Calculated properties

With PET-MAD-S 1.6 (machine-learned potential), we obtain for orthorhombic Cs4CuBr3 (space group Cmmm) a volume of 48.9 A^3/atom.

With MACE-MPA-0 (machine-learned potential), we obtain for La2Co2Pb3GeSi2 (space group C2) a volume of 22.5 A^3/atom.

With DFT-PBEsol, we obtain for orthorhombic ZrPt2Si2 (space group Fmmm) a volume of 15.8 A^3/atom.

Calculations on monoclinic La4SbTe3 (space group C2/m) with DFT-r2SCAN yield a volume of 34.5 A^3/atom.

Calculations on Ni5In3Sn2 (space group Cmcm) with DFT-PBEsol yield a volume of 15.7 A^3/atom.

Calculations on rhombohedral KNa2Au3P2 (space group R-3m) with PET-OMAD-S+D3(BJ) (machine-learned potential) yield a volume of 21.2 A^3/atom.

Calculations on CoIr3Pt4Si4 (space group I-42m) with DFT-PBEsol yield a volume of 14.2 A^3/atom.

With optPBE-vdW, we obtain for MgCd3HgO5 (space group Cm) a volume of 13.3 A^3/atom.

Calculations on monoclinic TiSnSSe3 (space group Cm) with r2SCAN+D3(BJ) yield a volume of 23.7 A^3/atom.

Calculations on orthorhombic Ba4Zn3AgPb4 (space group Imm2) with DFT-PBEsol yield a volume of 32.0 A^3/atom.

With MACE-MPA-0 (machine-learned potential), we obtain for delafossite CuScO2 (space group R-3m) a volume of 13.1 A^3/atom. Experimentally, CuScO2 (R-3m) has a volume of 12.75 Å³/atom (diffraction).

With DFT-PBEsol, we obtain for monoclinic Li2Mg4Ni2Ag (space group Cm) a volume of 15.8 A^3/atom.